First-principles data

Formula; Space group; System; Functional; Theoretical bandgap [eV]; experiment
WMoS2Te2; No. 156; +1.6% strain along the [1-100] axis, no transverse cell relaxation; HSE06@PBE; 0.63; -
Ag3Cu3Sn2; No. 6; -; PW91; 0.00; -
Hf2ZrSnO8; No. 6; -; DFT-r2SCAN; 3.67; -
spinel GeFe2O4; -; -; AM05; 0.00; optical gap = 2.3 eV (spinel, single crystal, approximate, optical absorption edge)
CsAlSiO4; P1; -; DFT-HSE06; 5.73; -
sodium metathioborate; No. 160; -; HSE06@PBE; 1.50; -
InGaAlAs3; Imm2; -; DFT-PBE; 0.27; -
SnSSe; No. 10; +3% strain along the [001] axis, no transverse cell relaxation; PBE+D3(BJ); 0.61; SnSSe (alloy, P-3m1): band gap = 1.59 eV (nanostructure, diffuse reflectance)
CoRhAs; P-62m; -; DFT (LDA); 0.00; -
layered hexagonal aluminium nitride; -; +1.2% uniaxial deformation along [0001]; SCAN; 3.75; unstrained AlN (wurtzite, P63mc): band gap = 6.2 eV (298 K)
AlB3As4; No. 44; -; DFT (LDA); 0.00; -
diniobium pentoxide; No. 139; -; revTPSS; 1.11; Nb2O5 (phase not stated): band gap = 3.4 eV (n-type)